First-principles data

Crystal  Symmetry  Case  Theory  Remark  Result  measured
Bi4Mg4SrBa  P-3m1, #164  1 + 1 superlattice  HSE06@PBE  -  theoretical band gap 1.0 eV  -
molybdenum disulfide  -  nanosheet, two layers, parallel, S over S  HSE03  -  ionization potential 6.0 eV  -
Al2AsSb  R3m, #160  -  revPBE  -  theoretical band gap 0.6 eV  -
SnSe2  -  sheet  rev-vdW-DF2  -  ionization potential 6.1 eV  -
LuLaGeI2  -  nanosheet  PET-OMAD-S+D3(BJ) (machine-learned potential)  -  formation energy -1.2 eV/atom  -
B2 MgLi  Pm-3m  -  MS2  -  volume 20 Å³/atom  -
GaS  -  sheet, two layers, parallel, S over Ga  optB88-vdW  -  theoretical band gap 1.8 eV  -
YRbF4  R-3m, #166  -  SevenNet-l3i5+D3(BJ) (machine-learned potential)  -  formation energy -3.8 eV/atom  -
hcp osmium  -  -  DFT (r2SCAN)  -  volume 14 Å³/atom  volume 13.99 Å³/atom (diffraction)
titanium aluminide  P-6m2, #187  3 + 3 superlattice  DFT-PBEsol  -  volume 16 Å³/atom  -
BiNa2SbS3Se  Imm2, #44  1 + 1 superlattice  DFT-PBE  -  volume 24 Å³/atom  -
GeSb2Se4  -  nanosheet  HSEsol  doubtful  electron affinity 4.8 eV  -